rhombohedral Al2O3 in No. 160; DFT-HSE06; volume: 9.0 A^3/atom; vs lab value: Al2O3 (R-3c): volume = 8.47 Å³/atom (diffraction)